Calculations on perovskite CdVO3 [Pnma] with r2SCAN+DMFT at 600 K yield a magnetic-ion contribution to the states at the poorer edge of that gap of 0.00 %.
Calculations on In1 S3 Si1 [P-31m, no. 162] with DFT-HSE06 yield a theoretical minimum direct band gap of 2.91 eV and a theoretical SOC-corrected band gap of 2.23 eV.
With r2SCAN+rVV10, we obtain for TlSe-type thallium indium ditelluride a bulk modulus K of 27 GPa. Measurements on it find a bulk modulus of 19.4 GPa (tetragonal TlSe-type (B37), powder, high-pressure synchrotron XRD).
Calculations on half-Heusler TiFeSb with DFT-r2SCAN yield a shear modulus G of 65 GPa and a Young's modulus (Y) of 160 GPa.
With DFT-r2SCAN, we obtain for the (103) face of Al2 Ge1 N4 Zn1 [I-42m, no. 121] a γ_surf of 2.7 J m-2.
With DFT-r2SCAN, we obtain for Sn1 Tc2 Ti3 [P4/mmm, no. 123] a mass per unit volume of 7.87 g/cc, an E_compound − E_competing phases of -2 meV per atom, a cohesive energy (E_coh) of 5.49 eV/atom and a total DOS at the Fermi energy of 0.29 per eV per atom.
With DFT-r2SCAN, we obtain for AGGS (AgGaGeS4) [I-4, no. 82] (non-spin-polarized) a mass per unit volume of 3.95 g/cc and a cohesive energy (E_coh) of 3.59 eV/atom. Experiment gives AgGaGeS4 (orthorhombic, Fdd2) a density of 3.9726 g/cm³ (X-ray density).
Calculations on LuNiO3 [P21/c] with DFT-HSE06 yield a theoretical band gap of 1.8 eV.
With DFT-r2SCAN, we obtain for YNiP2 [I-4m2] a mass per unit volume of 5.25 g/cc, an E_compound − E_competing phases of 34 meV per atom, a cohesive energy (E_coh) of 5.04 eV/atom and a total DOS at the Fermi energy of 0.31 per eV per atom.
With DFT-r2SCAN, we obtain for the (130) surface of CaNiIn2 [Cmcm] (no spin) a γ_surf of 0.9 J m-2.
Calculations on Ba1 O1 Se1 Zn1 [Cmcm, no. 63] with r2SCANh yield a net magnetic moment μ of 0.0 μB per atom.
With r2SCAN+rVV10, we obtain for Ag1 Hg1 Se3 Tl1 [Cm, no. 8] a formation energy of -0.2 eV/atom.
Calculations on As4 Ge1 Te7 [P-3m1, no. 164] with r2SCAN+D4 yield a mass per unit volume of 6.26 g/cc and an E_compound − E_competing phases of 27 meV per atom.
Calculations on Al2 O4 Sn1 [Ama2, no. 40] with the RPA on the volume (on r2SCAN's orbitals) yield a V_RPA of 14.11 Å^3/atom.
Calculations on calcium sulfate (CaSO4) [Pnma, no. 62] with DFT-r2SCAN yield a cell volume per atom of 14 Å^3/atom. Experiment gives CaSO4 (Cmcm) a volume of 12.73 Å³/atom (diffraction).
Calculations on Fe3 Li5 O10 Ti2 [P1, no. 1] with DFT-r2SCAN yield a net magnetic moment μ of 0.0 μB per atom.